Computed values

- alpha-strontium phosphate (#166): DFT (r2SCAN) magnetic moment per atom 0.00 μB per atom
- silver thiogallate (#166): DFT (r2SCAN) atomic volume 17.7 Å³/atom [lab value: AgGaS2 (I-42d): volume = 21.30 Å³/atom (diffraction)]